B3LYP run on thortveitite-type manganese(II) pyrovanadate, +1% biaxial strain in the (100) plane finished: largest atomic spin magnetic moment = 4.433 Bohr magnetons; vs measured: unstrained Mn2V2O7 (alpha, triclinic, P-1): ordered moment 5.19 μB (single crystal, for Mn, 4 K, single-crystal neutron diffraction refinement)
GFN1-xTB (tight binding) run on InP (indium monophosphide), +1.5% uniaxial strain along [110] finished: elastic strain energy = 1.325 meV atom⁻¹, applied uniaxial stress (σ > 0 for tension) = 1.070 GPa